DFT results

compound & space group & case & functional & calculated min. direct gap [eV] & measured \\
\hline
MgCdSSe & P3m1, #156 & (11-20)-oriented surface, thickness t = 8.3 Å & DFT-HSE06 & 3.265 & - \\
lanthanum indium oxide LaInO$_3$ & P6$_3$/mmc, #194 & - & DFT-HSE06 & 3.977 & - \\
Cs3AuGe4 & Pmmn & (100) surface, 17.8 Å film & vdW-DF3-opt1 & 0.283 & - \\
Pb$_5$STe$_4$ & R-3m, #166 & (11-20)-oriented surface, thickness t = 9.0 Å & DFT-HSE06 & 1.615 & - \\
Ca6SeTe5 & C2/m & (010) surface, 13.2 Å film & DFT-PBEsol & 1.381 & - \\
WMo$_2$Se$_3$Te$_3$ & Cm, #8 & two-dimensional structure, thickness 1 layer & HSE06+D3 & 1.823 & - \\
strontium calcium germanide SrCaGe & P4/nmm, #129 & (100)-oriented surface, thickness t = 12.2 Å & HISS & 0.597 & - \\
strontium mercury oxide SrHgO$_2$ & - & (11-20)-oriented film, film thickness ~12 Å & DFT-r2SCAN & 2.764 & - \\
MgLa2O4 & Cmce & (110) surface, 5.0 Å film & DFT (LDA) & 2.940 & - \\
cesium lithium iodide Cs$_2$Li$_3$I$_5$ & C2/m, #12 & (010)-oriented surface, thickness t = 4.7 Å & DFT-HSE06 & 5.073 & - \\
Hf3ZrSe6Te2 & Cm & - & HISS+SOC & 0.479 & - \\
potassium sodium vanadium selenide KNa$_2$VSe$_4$ & I-42m, #121 & (100)-oriented surface, thickness t = 11.2 Å & DFT-PBEsol & 0.934 & - \\
zinc blende BP & F-43m, #216 & (110)-oriented surface, thickness t = 9.6 Å & DFT-r2SCAN & 1.792 & BP (F-43m): smallest direct gap = 4.25 eV (film, photo- and electroreflectance) \\
half-Heusler LiGaSi & - & (110)-oriented surface, thickness t = 4.1 Å & DFT-HSE06 & 0.949 & - \\
cesium silver copper bromide Cs$_2$AgCuBr$_6$ & I4/mmm, #139 & (100)-oriented surface, thickness t = 14.8 Å & DFT-HSE06 & 1.103 & - \\
La$_2$SeF$_2$Cl$_2$ & R-3m, #166 & two-dimensional structure, thickness 1 layer & DFT (LDA) & 2.518 & - \\
scandium lead bismuth oxide ScPb$_2$BiO$_6$ & P2$_1$/c, #14 & (010)-oriented surface, thickness t = 11.7 Å & DFT-HSE06 & 2.465 & - \\
beryllium cadmium selenide Be$_2$CdSe$_3$ & Fdd2, #43 & (010)-oriented surface, thickness t = 11.6 Å & DFT-HSE06 & 3.354 & - \\
RbZnI3 & C2/m & (001) surface, 17.5 Å film & DFT-PBEsol & 3.139 & - \\
CdSn3Se4 & P4/mmm & (110) surface, 8.8 Å film & DFT-HSE06 & 0.571 & - \\
thortveitite-type Ca$_2$As$_2$O$_7$ & - & - & HISS & 6.848 & - \\
cadmium zinc sulfide CdZn$_2$S$_3$ & P31m, #157 & (10-10)-oriented surface, thickness t = 11.7 Å & BLYP+D3 & 2.247 & - \\
orthorhombic RbLi2F3 (100) & Immm & 5.8 Å film & r2SCAN+SOC & 6.568 & - \\
rubidium barium bromide RbBaBr$_3$ & Pmmn, #59 & (100)-oriented surface, thickness t = 9.8 Å & r2SCAN+rVV10 & 4.359 & - \\
Bi$_2$Sb$_4$STe$_8$ & Cm, #8 & two-dimensional structure, thickness 1 layer & r2SCAN+rVV10 & 1.108 & - \\
GaAl$_3$N$_2$P$_2$ & P3m1, #156 & (11-20)-oriented surface, thickness t = 5.2 Å & DFT-r2SCAN & 1.816 & - \\
Mg$_2$SiO$_4$ & Fddd, #70 & (001)-oriented surface, thickness t = 8.1 Å & DFT-HSE06 & 4.918 & bulk Mg2SiO4 (forsterite, olivine, Pnma): band gap = 8.8 eV (approximate) \\
RhAsTe & - & (001) film, about 12 Å thick, with Sb for the outermost As & DFT-PBEsol & 0.279 & - \\
Ga$_3$Al$_2$NP$_4$ & Cm, #8 & (010)-oriented surface, thickness t = 5.6 Å & DFT-r2SCAN & 1.134 & - \\
magnesium cadmium zinc telluride MgCd$_3$ZnTe$_5$ & R3m, #160 & (11-20)-oriented surface, thickness t = 4.5 Å & DFT-HSE06 & 2.955 & - \\
barium aluminum sulfide BaAl$_2$S$_4$ & P4/nbm, #125 & - & DFT-HSE06 & 4.971 & BaAl2S4 (cubic, Pa-3): band gap = 4.1 eV \\
Cd4S3Se & Pmn21 & - & HISS & 2.447 & - \\